First-principles data

With HSE06, we obtain for Ba₂Mn₃As₂O₂ (I4̄m2) (under uniaxial strain of -2% in the [110] direction) a largest spin moment on one atom of 3.941 μB.

With PBE+U, we obtain for CuNi₂O₃ (C2/m) (remark: doubtful) a largest spin moment on one atom of 1.749 μB.

Calculations on Ca₄V₃RuO₁₂ (I4/mmm) with r²SCAN yield a largest spin moment on one atom of 0.710 μB.

With mBJ, we obtain for α-MnSO₄ (antiferromagnetic order between adjacent (001) planes) a largest spin moment on one atom of 4.632 μB. As measured, MnSO4 (Cmcm) has an ordered moment of 4.8 μB (for Mn, 4.2 K, neutron powder diffraction).

With PBE+U, we obtain for Mg₃Ni₃VO₈ (C2/m) a largest spin moment on one atom of 1.780 μB.

With HSE03, we obtain for InMnO₃ (P6₃/mmc) (ferromagnetic) a largest spin moment on one atom of 3.311 μB. In experiments on InMnO3 (hexagonal manganite, P63cm), the ordered moment is 3.25 μB (for Mn, 1.5 K, neutron powder diffraction).

Calculations on TaVO₄ (P2/m) with PBEsol+U (remark: not the ground state) yield a largest spin moment on one atom of 1.962 μB.

Calculations on RbNiCl3 (P63/mmc) (-2.25% biaxial strain in the (0001) plane) with rev-vdW-DF2+U yield a largest spin moment on one atom of 1.715 μB. As measured, unstrained RbNiCl3 (P63/mmc) has an ordered moment of 1.2 μB (for Ni, neutron diffraction).

With PBE+U, we obtain for NbMn₇O₁₂ (Cm) a largest spin moment on one atom of 4.670 μB.

Calculations on MnS (Cmc21) (-2.25% uniaxial strain along [100]) with revPBE yield a largest spin moment on one atom of 3.959 μB. When unstrained MnS (α, Fm-3m) is measured, the ordered moment is 5 μB (for Mn, low temperature, neutron diffraction).

Calculations on AgCoSn₂O₆ (C222) with PBE+U yield a largest spin moment on one atom of 3.000 μB.

With r2SCAN+rVV10, we obtain for TaMo₃S₅Se₃ (P3m1) (biaxially strained by +3% in the (0001) plane) (remark: doubtful) a largest spin moment on one atom of 0.454 μB.